Calculated properties

HSE06 run on Cu1 Ga1 La1 Ni1 [R3m, #160], +1.5% uniaxial strain along [1-100] finished: DOS within ~0.2 eV of EF = 0.603 states/eV per atom, average Fermi velocity = 4.525 10⁵ m/s, energy relative to the unstrained structure = 0.998 meV atom⁻¹, uniaxial stress (+ tensile, − compressive) = 1.226 GPa
PBEsol run on AgCNS [C2/c], +4.5% shear strain between [010] and [100] finished: minimum optical phonon frequency ω_min at the Γ point (imaginary modes negative) = 27.46 1/cm, ε∞ (isotropic average) = 5.069, long-wavelength refractive index n∞ averaged over polarisation directions = 2.252
r2SCAN run on L10 InMg finished: DOS within ~0.2 eV of EF = 0.363 states/eV per atom
r2SCAN run on Co2 Si2 Ta1 [I4/mmm, #139] finished: mass density = 9.472 g cm⁻³, average nearest-neighbor distance = 2.315 Å, a-axis lattice constant = 3.589 Å, lattice parameter c = 9.663 Å, mean bond length between the Ta site and its 16 nearest neighbours = 2.897 Å
r²SCAN+D3(BJ) run on CsAuH3 [I4/mmm] finished: computed VBM–CBM gap = 3.05 eV
r2SCAN run on In2 La3 Zn1 [P4/mmm, #123], +2.25% biaxial strain in the (001) plane finished: volume per atom = 30.0 Å³/atom
r2SCAN run on Y1 Zn4 Zr1 [F-43m, #216], on the lattice of YZrAl4 (remark: without LO-TO splitting) finished: highest phonon wavenumber at q = 0 (without LO–TO splitting) = 204 1/cm
HSEsol run on O3 Te1 [R-3c, #167] finished: computed VBM–CBM gap = 2.85 eV [lab value: band gap 3.25 eV (VF3-type rhombohedral (phase I, beta-O3 Te1), powder)]
PET-OMAD-S (machine-learned potential) run on Ga4 Ir1 La2 Pd1 [Amm2, #38] (remark: doubtful: it relaxed to a cell whose proportions differ from the given one's by over 8%) finished: volume per atom = 19.5 Å³/atom
LDA run on Hg1 S2 Te1 Zn2 [P3m1, #156] finished: volume per atom = 23.5 Å³/atom
SCAN+rVV10 run on Al3 As1 Bi3 Ga1 [P3m1, #156], on the lattice of GaAl3AsSb3 finished: DOS within ~0.2 eV of EF = 0.054 states/eV per atom
r2SCAN run on Ir1 Na1 Te2 [P-3m1, #164] finished: minimum optical phonon frequency ω_min at the Γ point (imaginary modes negative) = 115.4 1/cm
HSE06 run on N1 Ni1 Si1 Sr1 [P4/nmm, #129] finished: computed VBM–CBM gap = 0.00 eV
mBEEF run on As1 Ba2 P1 S6 [R3, #146] finished: effective mass of electrons = 0.39 m₀
HSE06 run on Co1 N1 Pd1 Zn2 [P4/mmm, #123] finished: minimum optical phonon frequency ω_min at the Γ point (imaginary modes negative) = 97.70 1/cm
rSCAN run on As2 Rb1 Ta1 [I-42d, #122] finished: computed VBM–CBM gap = 0.53 eV
optB88-vdW run on Co2 Ni2 Pd1 [C2/m, #12] finished: computed VBM–CBM gap = 0.00 eV
PBEsol run on Ag1 Al1 Cu2 [P-6m2, #187] finished: ΔEf = -0.04 eV atom⁻¹
PBEsol run on Ge1 La3 Te2 [P-3m1, #164] finished: ΔEf = -1.38 eV atom⁻¹
GFN1-xTB (tight binding) run on Pb3 Se3 Sn1 Te1 [R3m, #160], -2% biaxial strain in the (0001) plane (remark: without LO-TO splitting) finished: highest phonon wavenumber at q = 0 (without LO–TO splitting) = 203 1/cm
HSE06+BSE run on ordered Ba0.5Ca0.5Te [P6_3/mmc, #194] finished: binding energy Eb of the lowest-energy direct exciton = 0.362 eV
PET-OMAD-S (machine-learned potential) run on Be1 Te2 Zn1 [R3m, #160] finished: volume per atom = 25.0 Å³/atom
r²SCAN+D3(BJ)-ATM run on Al1 Bi1 Cu2 O1 Se3 [P1, #1] finished: volume per atom = 20.2 Å³/atom
PBEsol run on Cd5ZnSe4Te2 [P3m1] (remark: without LO-TO splitting) finished: highest phonon wavenumber at q = 0 (without LO–TO splitting) = 215 1/cm
r2SCAN run on ordered Ga0.875Al0.125Sb [R3m, #160] finished: ΔEf = -0.23 eV atom⁻¹
r2SCAN run on Co1 O6 Pt3 [Cmmm, #65], at 8 GPa (remark: not the ground state) finished: highest spin moment of any atom = 2.652 Bohr magnetons
HSE06 run on Au1 Cu1 Mg4 [I422, #97] (remark: without LO-TO splitting) finished: highest phonon wavenumber at q = 0 (without LO–TO splitting) = 254 1/cm
HISS run on rock-salt GaN [Fm-3m], +4.5% biaxial strain in the (110) plane finished: volume per atom = 9.8 Å³/atom [lab value: unstrained GaN (P63mc): volume 11.52 Å³/atom (diffraction)]
PET-MAD-S 1.6 (machine-learned potential) run on At3 Cs2 K1 [P-3m1, #164] (remark: doubtful: it relaxed to a cell whose proportions differ from the given one's by over 8%) finished: K0 = 8 GPa
PBEsol run on SrPd2In [P63/mmc] finished: ΔEf = -0.62 eV atom⁻¹
r2SCAN run on VSi [P213] finished: volume per atom = 13.1 Å³/atom
LDA run on Ru1 S2 [P4_2/mnm, #136] finished: volume per atom = 16.6 Å³/atom [lab value: Ru1 S2 (Pa-3): volume 14.72 Å³/atom (diffraction)]